Simulation summary

SevenNet-l3i5 (machine-learned potential) gives HfZr<sub>2</sub>NbO<sub>8</sub> [No. 25] an atomic volume of 11.5 Å³ per atom.
MACE-MPA-0 (machine-learned potential) gives VAl3O6 [R3] an atomic volume of 9.2 Å³ per atom.
DFT (PBEsol) predicts that LaIrGe<sub>3</sub> [No. 107] has an atomic volume of 19.6 Å³ per atom.
PET-MAD-S 1.6 (machine-learned potential) predicts that ordered Si<sub>1.5</sub>Ge<sub>0.5</sub>C [No. 44] (+0.8% uniaxial deformation along [100]) has an atomic volume of 13.1 Å³ per atom.
PBE+D3 gives PbSnO<sub>2</sub> [No. 99] an atomic volume of 19.8 Å³ per atom.
DFT (PBE) gives ordered Ga<sub>0.5</sub>Al<sub>0.5</sub>P [No. 156] an atomic volume of 20.9 Å³ per atom.
rev-vdW-DF2 gives ordered W<sub>0.5</sub>Mo<sub>0.5</sub>O<sub>3</sub> [No. 11] (ordered, space group P21/m, 0% unlike pairs) an atomic volume of 12.7 Å³ per atom.
DFT (r2SCAN) gives rock-salt indium monoantimonide an atomic volume of 28.0 Å³ per atom. Measurements on InSb (F-43m) find a volume of 33.85 Å³/atom (diffraction).
r2SCAN+rVV10 predicts that niobium(IV) sulfide [No. 164] has an atomic volume of 19.4 Å³ per atom.
MACE-MPA-0 (machine-learned potential) predicts that Pb<sub>2</sub>RuGeO<sub>6</sub> [No. 87] has an atomic volume of 12.4 Å³ per atom.
MACE-MPA-0 (machine-learned potential) predicts that Ba2ZrTiO6 [P4/mmm] (-0.5% uniaxial strain along [001]) has an atomic volume of 14.3 Å³ per atom.
DFT (PBEsol) predicts that NbTiN<sub>2</sub> [No. 187] has an atomic volume of 9.9 Å³ per atom.
PET-OMat-S (machine-learned potential) gives RuCo<sub>2</sub>NiSi<sub>8</sub> [No. 10] ((001)-plane biaxial strain: -1%) an atomic volume of 13.5 Å³ per atom.
Tersoff (force field) gives ordered Ge<sub>0.25</sub>Si<sub>0.75</sub> [No. 11] an atomic volume of 20.6 Å³ per atom.
bond-order (force field) predicts that ordered CdSe<sub>0.25</sub>Te<sub>0.75</sub> [No. 6] has an atomic volume of 32.3 Å³ per atom.
DFT (PBE) predicts that Mg<sub>2</sub>CdCu<sub>3</sub>O<sub>6</sub> [No. 156] has an atomic volume of 10.3 Å³ per atom.
PBE+D3(BJ) gives WTaS<sub>4</sub> [No. 11] (under 6 GPa pressure) an atomic volume of 16.8 Å³ per atom.
DFT (PBE) gives Pb<sub>2</sub>HgS<sub>2</sub>Se [No. 156] an atomic volume of 26.5 Å³ per atom.
DFT (PBE) predicts that Ni4GeSi3 [R3] (+2.4% uniaxial strain along [1-100]) has an atomic volume of 12.1 Å³ per atom.
DFT (PBEsol) gives Pb₂HfNbO₆ [P4/mmm] ((110) biaxial strain, ε = -1.2%) an atomic volume of 13.4 Å³ per atom.
DFT (PBEsol) predicts that NiHgAl<sub>4</sub> [No. 166] ((0001)-plane biaxial strain: -2%) has an atomic volume of 17.1 Å³ per atom.
GFN1-xTB (tight binding) gives Ga2AlAs3 [I-4m2] an atomic volume of 23.2 Å³ per atom.
DFT (PBEsol) predicts that NaKMnF<sub>4</sub> [No. 107] has an atomic volume of 15.5 Å³ per atom.
DFT (r2SCAN) gives Hf<sub>3</sub>ZrNb<sub>2</sub>N<sub>6</sub> [No. 164] an atomic volume of 11.4 Å³ per atom.